PBE+U predicts that Sr2TiMnO6 (space group P4/mmm) (at 12 gigapascals) (remark: not the ground state) has a net magnetic moment of 0.30 μB/atom.

PBE+D3(BJ) gives CdCl2-type cadmium(II) bromide a static dielectric constant of 8.1. As measured, CdBr2 (R-3m) has a static permittivity of 8.6 (293 K, at 500 kHz).

PBE+D3 gives TlBi (space group P4/mmm) a volume of 31.2 Å³/atom.

PBE predicts that MgCd2Zn2S5 (space group R3m) (at 4 GPa) has a change in volume of -5.859 %.

PBE predicts that VO2 (space group I4/m) (no spin) has a lattice constant a of 10.06 Å, a lattice constant c of 2.856 Å, a density of 3.815 g/cm³ and a mean distance to the nearest neighbour of 1.846 Å. Experimentally, VO2 (P21/c) has a density of 4.65 g/cm³ (specific gravity). Experimentally, VO2 (VO2 (A_H), I4/m) has a = 8.476, c = 3.824 Å.

PBEsol predicts that Nb2TiHfO8 (space group Pmmm) has a density of 6.463 g/cm³, a mean distance to the nearest neighbour of 2.012 Å, a lattice constant a of 3.038 Å, a lattice constant b of 6.758 Å, a lattice constant c of 6.761 Å and a mean distance from the Hf site to its 6 nearest neighbours of 2.053 Å.

PBE gives Na3LiI4 (space group P-43m) a lattice constant a of 6.978 Å, a density of 2.851 g/cm³ and a mean distance to the nearest neighbour of 2.923 Å.

GFN1-xTB (tight binding) gives CuPt-ordered Ga2PAs (space group R3m) (+1% uniaxial strain along [11-20]) an energy relative to the unstrained cell of 0.587 meV/atom and a uniaxial stress, positive in tension of 0.843 GPa.

PBEsol gives an isolated sheet of stannous oxide (SnO) (+1% uniaxial strain along the shortest lattice vector, other dimensions fixed) an ionization energy of 5.49 eV.

PBEsol predicts that CoCu (space group R-3m) has a formation energy of 0.14 eV/atom.

PBE gives Hf6TaCr3B8 (space group P6/mmm) a lattice constant a of 8.653 Å and a lattice constant c of 3.344 Å.

PBEsol predicts that magnesium chromate (MgCrO4) (space group Cmcm) (uniaxially strained by +1% along [001]) has a volume of 12.2 Å³/atom. As measured, unstrained MgCrO4 (Cmcm) has a volume of 11.78 Å³/atom (diffraction).

HSEsol predicts that an isolated sheet of tungsten diselenide (WSe2) has a computed band gap of 2.05 eV.

PBE gives Li8CoO6 (space group P63cm) (remark: doubtful) a net magnetic moment of 0.33 μB/atom.

SCAN gives HfZr3Si4O4 (space group I4mm) (remark: doubtful: it includes the strain energy of another functional's geometry) a formation energy of -1.96 eV/atom.

GW (G₀W₀@PBE) predicts that MgScGaO4 (space group R3m) has a computed smallest direct gap of 4.841 eV.

rev-vdW-DF2 gives WAsI (space group P-6m2) a density of states at the Fermi level of 0.955 states/eV per atom.

r²SCAN predicts that Ba3V2O8 (space group R-3m) has a largest spin moment on one atom of 0.000 μB.

r²SCAN predicts that Ge3Si5 (space group Cmm2) (-1.6% uniaxial strain along [010]) has a lowest optical phonon at the zone centre (negative if imaginary) of 97.77 cm⁻¹.

vdW-DF-C09 gives Hf3Zr2CN4 (space group Immm) (remark: doubtful: it includes the strain energy of another functional's geometry) a formation energy of -2.06 eV/atom.

optB88-vdW gives wurtzite mercuric telluride (initial space group Cmc21) a formation energy of -0.17 eV/atom. When HgTe (cubic, F-43m) is measured, the formation enthalpy is -32.2 kJ/mol, or -0.167 eV/atom (298 K).

r²SCAN gives Co3Ni3Sn4S4 (space group Cm) (biaxially strained by +1.6% in the (001) plane) a density of states within about 0.4 eV of the Fermi level of 0.592 states/eV per atom.

PBEsol gives rhombohedral KNbO3 (space group R3m) a mean electron effective mass of 0.65 m_e.

PBE gives In6Al2N7As (space group Cm) a lattice constant a of 24.35 Å, a lattice constant b of 3.508 Å, a lattice constant c of 6.175 Å, a density of 5.960 g/cm³, a mean distance to the nearest neighbour of 2.102 Å and a β of the conventional cell of 104.6 °.

PBEsol gives cubic perovskite barium germanate a volume of 12.0 Å³/atom.

non-SCC DFTB (tight binding) gives alpha-silicon nitride a volume of 10.4 Å³/atom. Experimentally, Si3N4 (P31c) has a volume of 10.49 Å³/atom (diffraction).

rev-vdW-DF2 predicts that macedonite (PTO) has a lattice constant a of 3.901 Å, a density of 7.859 g/cm³ and a mean distance to the nearest neighbour of 2.013 Å. In experiments on it, a = 3.905 Å (tetragonal perovskite, 293 K) and the density is 7.78 g/cm³ (ceramic).

PBEsol predicts that VHf2NbO8 (space group Cmm2) has a lattice constant a of 6.676 Å, a lattice constant b of 6.717 Å, a lattice constant c of 6.210 Å, a density of 7.499 g/cm³ and a mean distance to the nearest neighbour of 1.997 Å.

PBEsol gives hcp iridium (at 20 gigapascals) (remark: without LO-TO splitting) a highest zone-center phonon frequency of 238 cm-1.

PBE predicts that Pb2TiRuO6 (space group Fm-3m) has a density of 8.730 g/cm³, a mean distance to the nearest neighbour of 2.147 Å, a lattice constant a of 7.946 Å and a mean distance from the Pb site to its 12 nearest neighbours of 2.809 Å.

SCAN predicts that CsPbCl2Br perovskite (space group P4/mmm) (uniaxial [100] strain of -3%, laterally clamped) has a computed band gap of 1.64 eV. As measured, unstrained CsPbCl2Br (alloy, Pnma) has a band gap of 2.88 eV.

PBEsol predicts that MnFeNi6 (space group Cmmm) (biaxially strained by +3% in the (001) plane) has a volume of 11.0 Å³/atom.